Calculated properties

## Ta3NbC4 (space group Cmmm)
r2SCAN results
volume: 11.2 Å³ per atom

## SnGe13 (space group Cm), -3% biaxial strain in the (010) plane
LDA results
volume: 21.6 Å³ per atom

## Cd2InGa3O8 (space group R-3m)
PBEsol results
remark: doubtful
hole mass (harmonic mean over directions): 2.551 m_e

## InBNSb (space group P3m1)
PET-MAD-S 1.6 (machine-learned potential) results
remark: without LO-TO splitting
top optical phonon: 874 cm⁻¹

## rocksalt titanium nitride, -1.5% biaxial strain in the (110) plane
PBE results
density of states within about 0.2 eV of the Fermi level: 0.414 states/eV per atom
mean Fermi velocity: 7.112 10⁵ m/s
energy relative to the unstrained cell: 8.483 meV/atom
mean in-plane stress, positive in tension: -9.333 GPa

## Ta3Mo3C4 (space group P3m1), +1.6% biaxial strain in the (0001) plane
PBE results
lattice constant a: 3.167 Å
lattice constant c: 29.06 Å
density: 11.57 g/cm³
mean distance to the nearest neighbour: 2.174 Å
shortest distance from C to its first shell of neighbours: 2.075 Å
longest distance from C to its first shell of neighbours: 2.267 Å

## GeSi3 (space group P-4m2), +1.2% biaxial strain in the (100) plane
PBE results
theoretical band gap: 0.31 eV

## WC-type VN (space group P-6m2)
PBEsol results
lowest optical phonon at the zone centre (negative if imaginary): 577.2 cm⁻¹

## NiSi3P4 (space group I-42m)
SevenNet-l3i5+D3(BJ) (machine-learned potential) results
volume: 17.1 Å³ per atom
experiment: volume = 17.22 Å³/atom (diffraction)

## MnFe6Pt2Ni (space group P4mm)
PBEsol results
remark: doubtful
energy of formation: -0.03 eV per atom

## TiO2-II (space group Pbcn), -1.5% uniaxial strain along [001], other dimensions held
LDA results
energy relative to the unstrained cell: 3.040 meV/atom
uniaxial stress, positive in tension: -5.967 GPa

## Pd2GeSi (space group P2_1/m)
PET-OMat-S (machine-learned potential) results
lowest optical phonon at the zone centre (negative if imaginary): 84.19 cm⁻¹

## boron phosphide (BP) (space group P-6m2)
PBE results
volume: 10.4 Å³ per atom
experiment: BP (F-43m): volume = 11.77 Å³/atom (diffraction)

## MgSnN2 (space group R3m)
PBE+D3 results
energy of formation: -0.31 eV per atom

## MgCd2S2Se (space group P3m1)
LDA results
energy of formation: -0.89 eV per atom

## zinc selenate (ZnSeO4) (space group Pnma)
MACE-MPA-0 (machine-learned potential) results
energy of formation: -1.06 eV per atom
experiment: ZnSeO4 (phase not stated): formation enthalpy = -674 kJ/mol

## TaRu (space group R-3m)
TPSS results
density of states within about 0.2 eV of the Fermi level: 1.072 states/eV per atom
mean Fermi velocity: 4.837 10⁵ m/s

## CrFeTeO6 (space group P4_2nm)
PBE+U results
energy of formation: -1.83 eV per atom

## C54-titanium disilicide
PBEsol results
volume: 13.8 Å³ per atom
experiment: volume = 14.14 Å³/atom (diffraction)

## CoAgC2 (space group Amm2)
PBE results
energy of formation: 0.96 eV per atom

## MnCoPd3Ni3 (space group P4mm), +2% uniaxial strain along [001]
PBE results
density of states within about 0.2 eV of the Fermi level: 1.078 states/eV per atom
spin polarisation near the Fermi level: -64.41 %
largest spin moment on one atom: 3.592 μB
energy relative to the unstrained cell: 1.885 meV/atom
uniaxial stress, positive in tension: 2.519 GPa

## wurtzite indium antimonide, -2% biaxial strain in the (0001) plane
LDA results
lowest optical phonon at the zone centre (negative if imaginary): 29.41 cm⁻¹

## TiV2NbO8 (space group Cmm2), -3% uniaxial strain along [001], other dimensions held
AM05 results
density of states within about 0.4 eV of the Fermi level: 0.411 states/eV per atom
spin polarisation near the Fermi level: 67.39 %
largest spin moment on one atom: 1.266 μB

## Na6CTe (space group P-6m2)
HSE06 results
theoretical band gap: 0.00 eV